rev-vdW-DF2 predicts that a nanosheet of ZrSnS$_{4}$ (P2/m) (1 ML) has an ionization potential (IP) of 6.72 eV. LDA predicts that neutral antisite Te on the S sublattice (Te$_\text{S}$) (site 3 of 3) in CdZn$_{5}$S$_{3}$Te$_{3}$ (P3m1) (periodic cell with 36 atoms) has a mean outward relaxation of the nearest neighbours around the defect of 0.215 Å and a largest host-atom relaxation distance of 0.229 Å. PBE predicts that a neutral Ta monovacancy (V$_\text{Ta}$) in TaWMoRu (F-43m) (periodic cell with 32 atoms) has an average DOS within approximately ±0.4 eV of the Fermi level of 0.573 states/eV per atom. PBEsol predicts that TaNb$_{3}$N$_{4}$ (C2) has a G$_{VRH}$ of 255.0 GPa, a modulus of elasticity (Hill average) of 613.9 GPa, a highest zone-center phonon frequency of the computed cell of 596.5 cm^-1, an E$_{mix}$ (ref. NbN and TaN, both I41md) of -2.597 meV atom⁻¹, a Poisson's ratio (Voigt–Reuss–Hill average) of 0.203 and a longitudinal wave velocity of the polycrystalline aggregate of 8.257 km s⁻¹. PBEsol gives the (11-20) surface of MgZnO2 (R-3m) (6.0 Å film) a surface energy of 1.85 J/m^2. PET-OMat-S (machine-learned potential) gives GeSi3 (R3m) a cell volume per atom of 21.1 Å^3/atom. r²SCAN predicts that LiGaS$_{2}$ (P3m1) has a theoretical min. direct gap of 1.076 eV. Measurements on LiGaS2 (Pna21) find an optical gap of 4.02 eV (at 80 K, from a Tauc plot of absorption, on a single crystal). PBE predicts that the (110) surface of L10 NiFe (P4/mmm) (8.7 Å film) (remark: doubtful: it includes the strain energy of another functional's geometry) has a surface energy of 2.37 J/m^2. MACE-MPA-0 (machine-learned potential) gives TiPdSi2 (Pmn21) a cell volume per atom of 14.2 Å^3/atom. PW91 gives the (110) face of CrAu$_{4}$ (I4/m) (film 4.6 angstroms in thickness) a net magnetization of 0.82 μB per atom. PBE gives neutral antisite As on the Sb sublattice (As$_\text{Sb}$) (site 1 of 3) in Al$_{8}$P$_{3}$As$_{2}$Sb$_{3}$ (P3m1) (relative to the pure elements, supercell of 48 atoms) a formation energy E$_{f}$ of -0.92 eV. PBEsol gives an In substitutional on Sn (In$_\text{Sn}$) (site 3 of 4) in Au$_{3}$Cu$_{5}$Sn$_{8}$ (P2/m) (substitution level 1/16) an average DOS within approximately ±0.4 eV of the Fermi level of 0.341 states/eV per atom. r²SCAN predicts that a neutral C vacancy (next to 3 Ti and 3 Zr) in ZrTi2C3 (P-3m1) (24-atom cell) has a mean outward relaxation of the nearest neighbours around the defect of 0.072 Å and a largest host-atom relaxation distance of 0.098 Å. LDA predicts that HfTi3N4Cl4 (Cmm2) has a hole effective mass m$_{h}$* harmonically averaged over directions of 0.337 mₑ. GFN1-xTB (tight binding) gives a neutral Se monovacancy (V$_\text{Se}$) (site 4 of 4) in NbW$_{3}$Se$_{8}$ (Pmm2) (periodic cell with 24 atoms) an average DOS within approximately ±0.4 eV of the Fermi level of 0.268 states/eV per atom. vdW-DF-C09 predicts that a (100) slab of PdNi (≈13-Å-thick layer, film plane {111} in the underlying cubic frame) has a net magnetization of 0.55 μB per atom. HSE06@PBE gives the (100) face of SnGeO$_{4}$ (I-4m2) (film 3.9 angstroms in thickness) an ionization potential (IP) of 9.01 eV. PBEsol gives InGa$_{4}$Al$_{3}$As$_{8}$ (Pm) a lattice constant a of 6.998 Å, a lattice parameter b of 4.043 Å, a unit-cell edge length c of 13.42 Å, a volumetric mass density of 4.769 g/cm³, an average nearest-neighbor distance of 2.458 Å and an interaxial angle β in the conventional cell of 100.1 °. r²SCAN gives a neutral Ti monovacancy (V$_\text{Ti}$) in TiMoSi$_{4}$ (P2/c) (periodic cell with 24 atoms) an average DOS within approximately ±0.4 eV of the Fermi level of 0.339 states/eV per atom. PBEsol predicts that the (010) face of MgCdZnO$_{3}$ (Cm) (film 10.0 angstroms in thickness) has an ionization potential (IP) of 5.71 eV. r²SCAN gives a neutral H interstitial in WMo2C3 (P-6m2) (24-atom cell, from the pure elements) a formation energy E$_{f}$ of 0.56 eV. LDA predicts that a sheet of SnGeSSe (P21/m) (1 layer) (remark: doubtful: it includes the strain energy of another functional's geometry) has a ΔH$_{f}$ of -0.32 eV atom⁻¹. r²SCAN gives the (110) face of Mg$_{2}$Si (Fm-3m) (film 9.0 angstroms in thickness) a CBM depth below vacuum of 3.22 eV. PBEsol gives the (110) face of AlSb (Cmcm) (film 4.2 angstroms in thickness) (remark: doubtful) an average DOS within approximately ±0.2 eV of the Fermi level of 0.151 states/eV per atom. GLLB-SC gives a sheet of MoSSe a theoretical bandgap of 2.07 eV. PBE predicts that a (10-11) slab of Sb (around 11 angstroms thick, outermost antimony swapped out for tin) has a theoretical bandgap of 0.00 eV. LDA predicts that a nanosheet of BN (Fmm2) (layer count 2) has a theoretical min. direct gap of 4.162 eV. In experiments on BN (hexagonal (layered), P63/mmc), the smallest direct gap is 6.42 eV (film, 300 K, photocurrent excitation spectroscopy). PBE gives Ba$_{2}$Sn (Pnma) a lattice constant a of 8.839 Å, a lattice parameter b of 5.685 Å, a unit-cell edge length c of 10.71 Å, a volumetric mass density of 4.856 g/cm³, an average nearest-neighbor distance of 3.543 Å and a closest atom–atom distance of 3.503 Å. PBE+D3(BJ) gives a nanosheet of CrNbS$_{4}$ (Cm) (layer count 2) a workfunction of 5.96 eV. PBE predicts that the (110) face of zinc-blende TiC (F-43m) (film 5.0 angstroms in thickness) (remark: doubtful: it includes the strain energy of another functional's geometry) has a surface energy of 1.96 J/m^2. As measured, TiC (Fm-3m) has a mean surface energy of 1.19 J/m² (face). HSE06@PBE gives clinopyroxene MgGeO$_{3}$ (C2/c) a theoretical min. direct gap of 4.312 eV. Experimentally, MgGeO3 (Pbca) has an optical gap of 5.68 eV (polycrystal, 295 K, diffuse reflectance). PBEsol predicts that the (001) face of LiAg$_{2}$ (P2/m) (film 20.7 angstroms in thickness) has an average DOS within approximately ±0.2 eV of the Fermi level of 0.290 states/eV per atom.